{"formula": "V2MoO8", "sg": "#35", "case": "under uniaxial strain of +2% in the [001] direction", "xc": "DFT-HSE06", "remark": "doubtful: it relaxed to a cell whose proportions differ from the given one's by over 8%", "theoretical bandgap [eV]": 2.7}
{"formula": "MgZn2O3", "sg": "#71", "xc": "optB86b-vdW", "E − E(P-3m1) [meV/atom]": -2.40}
{"formula": "Ti4IrAu", "sg": "#123", "xc": "HISS", "lowest Γ-point phonon frequency excluding acoustic modes (imaginary reported as negative) [cm⁻¹]": 76.83}
{"formula": "LiIrS2", "sg": "#166", "xc": "DFT-PBEsol", "formation enthalpy [eV/atom]": -0.7}
{"formula": "La2Rh", "sg": "#166", "xc": "PET-MAD-S 1.6 (machine-learned potential)", "G_H [GPa]": 14.93, "isotropic Young's modulus in the Voigt–Reuss–Hill (VRH) scheme [GPa]": 39.58, "elastic stiffness constant C11 [GPa]": 66.77, "elastic stiffness constant C12 [GPa]": 44.15, "elastic stiffness constant C13 [GPa]": 23.28, "elastic stiffness constant C33 [GPa]": 43.82}
{"formula": "SrS2 (strontium disulfide)", "sg": "#140", "xc": "DD-PBE0", "theoretical bandgap [eV]": 2.6, "observed": "SrS2 (C2/c): band gap = 2.47 eV (nanostructure, diffuse reflectance)"}
{"formula": "D019 Ni3Sn", "case": "under uniaxial strain of -1.2% in the [1-100] direction", "xc": "vdW-DF-cx", "density of electronic states g(E) within roughly 0.2 eV on either side of the Fermi level [states/eV per atom]": 0.577}
{"formula": "Sc2Co2MnCuGe4", "sg": "#21", "xc": "DFT-r2SCAN", "density [g/cm³]": 6.602, "mean nearest-neighbour distance [Å]": 2.499, "unit cell dimension a [Å]": 5.450, "unit cell dimension b [Å]": 10.44, "c lattice constant [Å]": 5.451, "⟨d_NN⟩ (Cu site, 4-fold coordination) [Å]": 2.376}